Calculated properties

Na₂KSb in Fm3̄m, #225 | HSEsol | heat of formation: -0.52 eV per atom
AuBaKTe in P4/nmm, #129 | HSE06 | theoretical energy gap: 2.03 eV
ScZn₃N₃ in P6₃/mmc, #194 | r2SCAN | heat of formation: -0.65 eV per atom
Nb₃LaTe₃O₁₈ in P3̄m1, #164 | PBEsol | modulus of rigidity: 87.6 GPa | E: 205 GPa
AuCo₃ in Pbcm, #57 | r2SCAN | theoretical energy gap: 0.00 eV
Mg₆As in Pmm2, #25 | r2SCAN | mean atomic volume: 23.0 A^3/atom
AlMn₄NbTi₂ in P4/mmm, #123, double counting: fixed, bands: r2scan, kelvin: 600 | r2SCAN+DMFT at 600 K with a fixed double counting, paramagnetic | band gap of the paramagnetic state from DMFT: 0.0 eV | largest long-lived local moment along one axis in paramagnetic DMFT: 0.71 μ_B | largest DMFT instantaneous on-site magnetic moment (z component): 2.00 μ_B
Ti2GeO3 in Amm2 | r2SCAN+U | total magnetic moment per atom: 0.00 μB per atom
ZrSc₂CoO₆ in Pcca, #54 | r2SCAN+U | heat of formation: -3.35 eV per atom
Nb₅La₃Se₁₃ in C2/m, #12, non-spin-polarized | r2SCAN+rVV10 | density ρ: 6.54 g/cm³ | E_coh: 5.42 eV per atom | electronic DOS g(EF): 0.385 per eV per atom
Ni₅ZrO₁₀B₂ in Pmc2₁, #26 | HSE06 (remark: the magnetic order is undecided) | maximum local moment m_max: 1.69 μ_B | volume magnetization μ0M: 0.13 T | lowest energy among non-FM spin configurations, referenced to FM: -16 meV per magnetic atom
Cr₂SiO₄ in Fddd, #70 | r2SCAN | density ρ: 4.27 g/cm³ | formation energy with respect to competing phases: 113 meV/atom | E_coh: 5.63 eV per atom
Mn2Al2O7 in P2/m, (10-1) surface | r2SCAN | surface energy per unit area: 1.22 J/m²
LaTiTaN4 in P21/c | r2SCAN | heat of formation: -1.54 eV per atom
TiAlCo₃O₈ in R3̄m, #166 | HSE06 | heat of formation: -1.96 eV per atom
Au₃Ni₂Y in C222₁, #20, compare: mixture | BEEF-vdW | energy of formation ΔEf at the BEEF-vdW level: -0.462 eV per atom | Bayesian error estimate for the energy of formation (BEEF-vdW): 0.091 eV per atom | spread in the energy relative to the mixture of competing phases: 42 meV/atom | fraction of the ensemble in which it is lower in energy than the mixture of competing phases: 35 %
zinc-blende SiC | r2SCAN | mean atomic volume: 10.3 A^3/atom [lab value: volume = 10.35 Å³/atom (diffraction)]
TlRbS₃ in P2₁, #4 | G0W0 with spin-orbit coupling | theoretical energy gap: 2.16 eV
Pd₃Co₅ in P4/mmm, #123 | r2SCAN | total magnetic moment per atom: 1.34 μB per atom
CuY₃O₅ in P2₁/m, #11 | r2SCAN | mean atomic volume: 14.3 A^3/atom
(100) Ag₄TeO₅ surface in C2/c, #15 | r2SCAN | surface energy per unit area: 0.52 J/m²
MoGe in Cmcm, #63, non-spin-polarized | r2SCAN+rVV10 | density ρ: 9.05 g/cm³ | E_coh: 5.19 eV per atom | electronic DOS g(EF): 0.349 per eV per atom
Fe₂Zn₃Ba₄Ge₃O₁₆ in P2₁, #4 | HSE06 | theoretical smallest direct gap: 4.40 eV
FeSbO₃ in Cmc2₁, #36 | r2SCAN+U | mean atomic volume: 13.7 A^3/atom
Cu₂SiO₃ in P2₁, #4 | r2SCAN | theoretical energy gap: 1.05 eV
trigonal Te in P3121 | r2SCAN+rVV10 | heat of formation: 0.00 eV per atom [lab value: Te (amorphous): formation enthalpy = 2.7 kcal/mol, or 0.117 eV/atom (298 K, amorphous precipitate)]
LaNbSe4 in P2 | r2SCAN+rVV10 | mean atomic volume: 24.1 A^3/atom
MnLiSe₂ in Fd3̄m, #227 | r2SCAN | density ρ: 4.85 g/cm³ | formation energy with respect to competing phases: 14 meV/atom | E_coh: 3.47 eV per atom | electronic DOS g(EF): 0.40 per eV per atom
Li5AsH2 in Cmmm | r2SCAN+rVV10 | heat of formation: -0.59 eV per atom
Ca38Mn7Bi15N15 in P4/mmm | r2SCAN+rVV10 | total magnetic moment per atom: 0.00 μB per atom
Sn₃PtO₅ in Pm, #6 | r2SCAN+rVV10 | density ρ: 9.01 g/cm³ | formation energy with respect to competing phases: 55 meV/atom | E_coh: 5.07 eV per atom | electronic DOS g(EF): 0.07 per eV per atom
ThCu₆O₈ in Fm3̄m, #225 | r2SCAN+U | magnetization allowing for noncollinear spins: 0.00 T | net magnetic moment per magnetic atom with unconstrained spin directions: 0.00 μ_B